DFT results

Pt₃IrAl₄ (space group No. 146); DFT-PBEsol; volume 14.3 Å³ per atom
WCS (space group No. 12), external pressure of 10 GPa; DFT-PBE; volume 11.5 Å³ per atom
cubic potassium hexachlorotellurate (space group No. 225), external pressure of 4 GPa; DFT-PBE; volume 25.7 Å³ per atom [measured: K2TeCl6 (Fm-3m) at ambient pressure: volume 28.96 Å³/atom (diffraction)]
ordered InP₀.₇₅As₀.₂₅ (space group No. 8); SevenNet-0 (machine-learned potential); volume 27.0 Å³ per atom
Cs₂BaPbBr₆ (space group No. 123); DFT-PBE; volume 47.2 Å³ per atom
zirconium diselenide (ZrSe₂) (space group No. 164), uniaxial [11̄00] strain of +2%; GFN1-xTB (tight binding) (remark: doubtful: it relaxed to a cell whose proportions differ from the given one's by over 8%); volume 24.7 Å³ per atom
TiO2 (space group P3221); DFT-PBEsol; volume 19.7 Å³ per atom [measured: TiO2 (P42/mnm): volume 10.41 Å³/atom (diffraction)]
TaMoP₂Cl₂ (space group No. 187), external pressure of 4 GPa; PBE+D3(BJ); volume 16.4 Å³ per atom
Ba2RuTaO6 (space group P4/mmm), +1.2% biaxial strain in the (001) plane; SevenNet-0 (machine-learned potential); volume 14.1 Å³ per atom
scandium oxyfluoride (ScOF) (space group No. 166); PET-OMat-S (machine-learned potential); volume 11.2 Å³ per atom [measured: ScOF (P21/c): volume 11.46 Å³/atom (diffraction)]
ordered Cd₀.₅Hg₀.₅S₀.₅Se₀.₅ (space group No. 160), biaxially strained by -1.5% in the (0001) plane; Stillinger-Weber (force field); volume 25.9 Å³ per atom
orthorhombic dicalcium silicide (space group No. 62); SevenNet-0+D3(BJ) (machine-learned potential); volume 26.3 Å³ per atom
Al₂NAs (space group No. 8); DFT-r2SCAN; volume 15.7 Å³ per atom
ordered TiW₀.₅Mo₀.₅C₂ (space group No. 12), biaxially strained by +3% in the (001) plane; DFT-PBE; volume 10.7 Å³ per atom
W₅MoN₆ (space group No. 187), external pressure of 20 GPa; PET-OMAD-S (machine-learned potential); volume 9.6 Å³ per atom
manganese telluride (MnTe) (space group No. 194); DFT-PBEsol; volume 21.5 Å³ per atom [measured: volume 25.08 Å³/atom (diffraction)]
Au10InBi (space group C2), -1.5% biaxial strain in the (100) plane; DFT-PBE; volume 19.3 Å³ per atom
ordered W₀.₇₅Mo₀.₂₅ (space group No. 12), ordered, space group R3̄m; EAM (force field); volume 15.9 Å³ per atom
TiSiO4 (space group F-43m); DFT-r2SCAN; volume 20.5 Å³ per atom
NaLiO (space group No. 216); DFT-PBEsol; volume 11.6 Å³ per atom
CoNi₃Si₈ (space group No. 221), biaxially strained by +0.5% in the (001) plane; DFT-PBE; volume 13.2 Å³ per atom
ordered HfSi₀.₅Ge₀.₅ (space group No. 51); DFT-PBEsol; volume 19.9 Å³ per atom
fluorite-type barium fluoride; CHGNet 0.3.0 (machine-learned potential); volume 20.6 Å³ per atom [measured: volume 19.86 Å³/atom (diffraction)]
sulphotsumoite (Bi₃Te₂S); PBE+D3; volume 32.3 Å³ per atom
WSi2C3 (space group P3m1); DFT-PBEsol; volume 11.1 Å³ per atom
BaIn₂ (space group No. 129), uniaxial [110] strain of -3%; DFT-PBEsol; volume 32.6 Å³ per atom
ordered In₀.₅Ga₀.₅Te (space group No. 23), uniaxial [100] strain of -1%; DFT-PBE; volume 30.8 Å³ per atom
ordered CdS₀.₂Se₀.₄Te₀.₄ (space group No. 160); Stillinger-Weber (force field); volume 29.5 Å³ per atom
Cu₂ZnSiO₄ (space group No. 164); DFT-PBEsol; volume 10.6 Å³ per atom
Ta₂IrCo₅ (space group No. 38), biaxially strained by -2.4% in the (010) plane; DFT-PBEsol; volume 11.8 Å³ per atom
GaAlWO₆ (space group No. 113), biaxially strained by +0.5% in the (001) plane; SevenNet-0+D3(BJ) (machine-learned potential); volume 10.3 Å³ per atom
Rb₂CrF₆ (space group No. 225), biaxially strained by +1% in the (001) plane; DFT-PBE; volume 18.1 Å³ per atom [measured: unstrained Rb2CrF6 (Fm-3m): volume 17.20 Å³/atom (diffraction)]